First-principles data

r2SCAN+rVV10 gives Rb3K5Be8O12 (space group Pm) a formation energy of -2.32 eV per atom.
r2SCAN+rVV10 predicts that Tl3VO6 (space group Cm) has a formation energy of -1.29 eV per atom.
r2SCAN predicts that AlCuGe<sub>2</sub>N<sub>4</sub> (space group Pc, no. 7) has a volume of 10.9 Å³ per atom.
r2SCAN+rVV10 predicts that Cs2PoCl6 (space group P63mc) has a density of 4.01 g/cm³, an energy above competing phases of -86 meV/atom and a cohesive energy of 3.02 eV/atom. When Cs2PoCl6 (face-centered cubic, Fm-3m) is measured, the density is 3.82 g/cm³.
r2SCAN+rVV10 gives AuBr<sub>3</sub>Rb (space group C2/m, no. 12) a volume of 32.6 Å³ per atom. Measurements on AuBr3Rb (C2/m) find a volume of 33.93 Å³/atom (diffraction).
r2SCAN predicts that RhZr<sub>2</sub> (space group I4/mcm, no. 140) (element: H) has a mean binding energy of H in the voids of 0.74 eV per atom, a swelling on filling with H of 1.1 %, a H atoms taken up per formula unit of 0.5, an energy above rivals once filled with H of 35 meV per atom and a volume that each H atom adds of 1.3 Å³.
a test of r2SCAN+U's magnetic order (no splitting calculated) predicts that CsMnHP3O10 (space group C2) has a mean altermagnetic splitting in HSE06 of 0.000 eV.
PBE gives CGdRu<sub>2</sub>Si (space group Cmcm, no. 63) a formation energy of -0.60 eV per atom.
r2SCAN predicts that CuNiPt<sub>6</sub> (space group Fm-3m, no. 225) has a volume of 14.3 Å³ per atom.
r2SCAN gives LuNaSe<sub>2</sub> (space group R-3m, no. 166) a density of 6.02 g/cm³ and an energy above competing phases of -149 meV/atom.
HSE06 predicts that Ru<sub>2</sub>Sn<sub>3</sub> (space group P-4c2, no. 116) has a calculated band gap of 0.07 eV.
PBE gives BaCr<sub>2</sub>P<sub>2</sub> (space group I4/mmm, no. 139) a calculated band gap of 0.00 eV.
r2SCAN gives CoHHfSi (space group P4/nmm, no. 129) a bulk modulus of 186 GPa.
r2SCAN predicts that Be<sub>4</sub>CoMn (space group F-43m, no. 216) has a formation energy of -0.29 eV per atom.
r2SCAN+U gives alpha-CoI<sub>2</sub> (space group P-3m1, no. 164) a volume of 33.4 Å³ per atom.
r2SCAN predicts that K3Ta2W2O12 (space group P4/mmm) has a formation energy of -2.63 eV per atom.